DFT results

compound, space group, system, method, result, observed
monoclinic ZrSnO₄, P2₁/c, -, HISS, calculated Eg 5.37 eV, -
body-centered cubic Pb, -, -, PET-OMAD-S (machine-learned potential), volume 29.9 A^3/atom, Pb (Fm-3m): volume = 30.32 Å³/atom (diffraction)
rhombohedral PdO₂, R3̄m, with the lattice vectors of NiO₂, HSE06+D3, calculated smallest direct gap 3.103 eV, -
rhombohedral Pb₂SeTe, R3̄m, (0001)-plane biaxial strain: +1.5%, CHGNet 0.3.0 (machine-learned potential), strain energy Es 0.793 meV atom⁻¹; mean in-plane stress σ∥ (positive = tensile) 0.260 GPa, -
Sc2HfZrTi4Sb4, Amm2, -, r2SCAN, calculated Eg 0.00 eV, -
rhombohedral Cs₂PbSe₂O₈, R3̄m, -, PBEsol, elastic stiffness c13 19.65 GPa; elastic stiffness c33 47.23 GPa; elastic stiffness c44 17.40 GPa; Voigt-Reuss-Hill Poisson ratio ν_VRH 0.316; aggregate compressional wave velocity VP 3.052 km s⁻¹; polycrystalline transverse sound velocity 1.582 km s⁻¹, -
AuCu, Pm-3m, -, vdW-DF-cx, volume 14.5 A^3/atom, AuCu (P4/mmm): volume = 14.39 Å³/atom (diffraction)
γ-P₃N₅, -, -1% [100] uniaxial strain, r2SCAN, volume 9.2 A^3/atom, unstrained P3N5 (Imm2): volume = 9.25 Å³/atom (diffraction)